Compound & Space group & Case & Method & Remark & Result & experiment \\
\hline
TiFe$_{2}$In & P4/mmm, no. 123 & - & BEEF-vdW & - & density of states within about 0.2 eV of the Fermi level 1.027 states/eV per atom; mean Fermi velocity 1.739 10⁵ m/s; spin polarisation near the Fermi level -72.46 %; largest spin moment on one atom 0.515 μB & - \\
BaZnCO$_{3}$F$_{2}$ & P6$_{3}$/m, no. 176 & carbon-site boron ($\mathrm{B_{C}}$), 16.7% B doping & HSE & - & theoretical widest gap near the Fermi level 5.472 eV; theoretical gap between filled and empty levels 1.484 eV; net spin moment of the cell 1 μB; largest spin moment on one atom 0.232 μB & - \\
AgTaS3 & Cmcm & - & r²SCAN & - & lattice constant a 3.387 Å; lattice constant b 14.14 Å; lattice constant c 7.782 Å & a = 3.376, b = 14.061, c = 7.749 Å (diffraction, on the paper's own axes) \\
Sr$_{4}$Li$_{4}$CuAg$_{3}$O$_{8}$ & Pm, no. 6 & - & GGA-PBEsol & - & volume 14.6 Å³ per atom & - \\
CdHg$_{7}$S$_{3}$Te$_{5}$ & P1, no. 1 & tellurium-site phosphorus ($\mathrm{P_{Te}}$) (site 1 of 5), site fraction 1/10 & GGA-PBEsol & - & theoretical gap between filled and empty levels 0.000 eV & - \\
CaPtAs (11-20) & P-6m2, no. 187 & d$_{slab}$ = 4.2 Å & HSE & doubtful: it includes the strain energy of another functional's geometry & surface energy 0.84 J/m² & - \\
Ni3AsS & Pmc21 & (010) surface, 12.9 Å film & PET-OMat-S (machine-learned potential) & - & surface energy 0.57 J/m² & - \\
CoAg & P-3m1, no. 164 & cobalt-site iron ($\mathrm{Fe_{Co}}$) (3-fold site), 25% Fe doping & PBEsol+SOC & - & density of states within about 0.4 eV of the Fermi level 0.998 states/eV per atom; net spin moment of the cell 7.893 μB; largest spin moment on one atom 2.699 μB; largest orbital moment on one atom, in size 0.117 μB & - \\